Crystal & Symmetry & System & expt. & Functional & Remark & Static dielectric constant κ \\
\hline
BeNaSb & P6₃/mmc & - & - & DFT-PBEsol & - & 14.6 \\
TiMg₂O₄ & P-3m1 & +4.5% [1-100]/[0001] shear strain & unstrained TiMg2O4 (alloy, Fd-3m): static permittivity 14 (microwave dielectric measurement) & r2SCAN+D3(BJ)-ATM & - & 9.5 \\
RhNaTe₂ & R-3m & - & - & DFT-PBEsol & doubtful & 25.5 \\
K₃TeF & Pm-3m & - & - & DFT-r2SCAN & - & 8.0 \\
β-Al2TiO5 & Cmcm & -2% uniaxial strain along [001] & - & DFT-PBEsol & - & 13.1 \\
K2CdSnS4 & I-42m & - & - & DFT-PBEsol & - & 9.3 \\
Mg₄CdS₄Se & I-4m2 & biaxially strained by -4.5% in the (110) plane & - & DFT-r2SCAN & - & 6.8 \\
K₂Fr₂OBr₂ & I4/mmm & - & - & DFT-PBEsol & doubtful & 8.0 \\
NbLaBa₂O₆ & C2/m & - & static permittivity 45 (Hakki-Coleman resonator) & r2SCAN+D3(BJ)-ATM & - & 45.1 \\
ZnMg₆O₇ & R-3m & - & - & DFT-PBEsol & - & 11.6 \\
SrCa2Se3 & P-3m1 & - & - & DFT-PBEsol & - & 11.9 \\
monoclinic HfO₂ & - & +4.5% [100]/[010] shear strain & unstrained HfO2 (monoclinic, P21/c): static permittivity 17 & DFT-PBEsol & - & 18.7 \\
ScInK₂S₄ & P-3m1 & - & - & DFT-r2SCAN & - & 12.5 \\
BeZnS2 & P-4m2 & - & - & DFT-PBEsol & - & 8.3 \\
LaHfNO2 & I212121 & - & LaHfNO2 (Pnma): static permittivity 30 & DFT-r2SCAN & - & 42.9 \\
SnHfGe₂O₈ & Cmmm & - & - & DFT-PBEsol & - & 16.4 \\